DFT results

orthorhombic Cd$_{2}$Hg$_{2}$SnS$_{5}$ [Imm2, orthorhombic] by PET-OMAD-S (machine-learned potential) → V/N 26.5 Å3/atom
La2Pd2PBiO2 [P4mm] by PET-OMAD-S (machine-learned potential) (remark: doubtful: it relaxed to a cell whose proportions differ from the given one's by over 8%) → V/N 18.9 Å3/atom
orthorhombic HfScB$_{4}$ [Immm, orthorhombic] by HSE06 → V/N 9.9 Å3/atom
Mg3Ir2RhIn3 [P-62m] by LDA → V/N 16.8 Å3/atom
monoclinic PbBa$_{2}$SiSe$_{6}$ [C2, monoclinic] by PET-MAD-S 1.6 (machine-learned potential) → V/N 31.9 Å3/atom
orthorhombic Au$_{2}$MoTa [Cmmm, orthorhombic] by r2SCAN → V/N 16.7 Å3/atom
rhombohedral WY$_{6}$O$_{12}$ [R$\bar{3}$, rhombohedral], +2.4% uniaxial strain along [0001] by HSE06 → V/N 13.6 Å3/atom [experiment: unstrained WY6O12 (R-3): volume 13.48 Å³/atom (diffraction)]
LaHfAs [P4/nmm] by HSEsol → V/N 23.7 Å3/atom